DFT results

We ran DFT-PBE on RuCoNiPt2Al5 (Amm2) and found that its volume is 13 Å³ per atom.
When O substituting for N (site 1 of 2) in Ga2NP (P3m1) (1 in 8) is calculated with MACE-MPA-0 (machine-learned potential), the substitution energy is -2.3 eV.
We ran DFT-PBE on a neutral Ga vacancy in AlGaN2 (P3m1) (36-atom cell) and found that its mean outward shift of the defect site's first shell of neighbours is 0.177 Å and its largest shift of a host atom is 0.196 Å.
We ran DFT-PBE on the (10-10) surface of PtSeTe (P-3m1) (6.8 Å film) and found that its work function is 4.9 eV.
We ran PET-OMAD-S (machine-learned potential) on In4GaAsPSb3 (Cm) and found that its energy of formation is -0.1 eV per atom.
When an ultrathin sheet of rhombohedral BiSbS3 (R3m) (1L nanosheet) is calculated with GLLB-SC, the calculated smallest direct gap is 2.011 eV.
We ran DFT-PBE on hexagonal Ag3Cu2In (P-6m2) and found that its density of states within about 0.4 eV of the Fermi level is 0.292 states/eV per atom.
When the (0001) surface of corundum-type In2O3 (R-3c) (9.8 Å film) is calculated with DFT (LDA), the ionization potential is 6.9 eV. As measured, In2O3 (Ia-3) has an ionisation energy of 8.15 eV.
We ran DFT-PBEsol on the (110) surface of zinc-blende ZnSe (F-43m) (15.9 Å film) and found that its electron affinity is 4.1 eV. Experiment gives the (110) surface of ZnSe (F-43m) an electron affinity of 4.12 eV ((110) face, photoemission ionisation energy minus band gap).
When the (10-10) facet of trigonal Ti2NbAl3 (P-3m1) (11.7 Å slab) is calculated with DFT-PBEsol, the density of states within about 0.2 eV of the Fermi level is 0.843 states/eV per atom.
When a magnesium atom occupying an indium lattice site (site 2 of 3) in triclinic InAlAs2 (P1) (1 of 6 replaced) is calculated with DFT (r2SCAN), the lattice constant a is 4.080 Å, the lattice constant b is 6.836 Å, the lattice constant c is 11.08 Å, the mean distance from the doped site to its 4 nearest neighbours is 2.565 Å and the change in volume per atom is -0.659 %.
When the (111) facet of silicon (film thickness: 15.8 Å, termination: H) is calculated with DFT-PBEsol, the electron affinity is 3.7 eV.
We ran PBE+D3(BJ) on an antimony atom occupying a selenium lattice site in trigonal W3MoS7Se (P3m1) (1 of 4 replaced) (remark: doubtful: the moment doesn't fit the electron count, so bands are partly filled on this k-mesh) and found that its net spin moment of the cell is 0.625 μB and its largest spin moment on one atom is 0.064 μB.
When the (100) facet of tetragonal La2Si3N4O3 (P-421m) (7.8 Å slab) is calculated with DFT-PBE, the ionization potential is 3.7 eV.
We ran PBE+D4 on trigonal CdZnTe2 (P3m1) and found that its volume is 32 Å³ per atom.
When trigonal NbMoW (P-3m1) is calculated with PET-MAD-S 1.6 (machine-learned potential), the energy of mixing from NbMo2 and NbW2 in the P-3m1 structure is 4.993 meV/atom.
When the neutral sulfur self-interstitial in monoclinic ZrTiS4 (P21/m) (24-site supercell) is calculated with DFT-PBEsol, the largest shift of a host atom is 0.374 Å.
When the neutral tantalum self-interstitial in trigonal TaWMoP3 (P3m1) (24-site supercell) is calculated with DFT-PBE, the density of states within about 0.4 eV of the Fermi level is 0.464 states/eV per atom.
When an antimony atom occupying a platinum lattice site (next to 2 S and 4 Se) in monoclinic PtSSe (C2/m) (8.33% Sb doping) is calculated with PBE+D3(BJ), the lattice constant a is 11.73 Å, the lattice constant b is 3.668 Å, the lattice constant c is 6.355 Å, the mean distance from the doped site to its 6 nearest neighbours is 2.626 Å and the change in volume per atom is 2.952 %.
When an ultrathin sheet of trigonal HfSbCl (P3m1) (layer count 2) is calculated with DFT (LDA), the density of states within about 0.2 eV of the Fermi level is 0.547 states/eV per atom.
When the (10-10) facet of hexagonal titanium monosilicide (P63/mmc) (5.9 Å slab) is calculated with DFT-PBEsol, the surface energy is 1.5 J/m².
We ran DFT (LDA) on a sheet of Bi2Te2Se (R-3m) (3 layers) and found that its cleavage energy is 0.3 J/m².
We ran PET-MAD-S 1.6 (machine-learned potential) on tetragonal NbMoV8Si6 (I-42m) and found that its volume is 13 Å³ per atom.
When the (110) facet of tetragonal TaNbC2 (P4/mmm) (6.7 Å slab) is calculated with r²SCAN+D3(BJ) (remark: doubtful), the density of states within about 0.2 eV of the Fermi level is 0.368 states/eV per atom.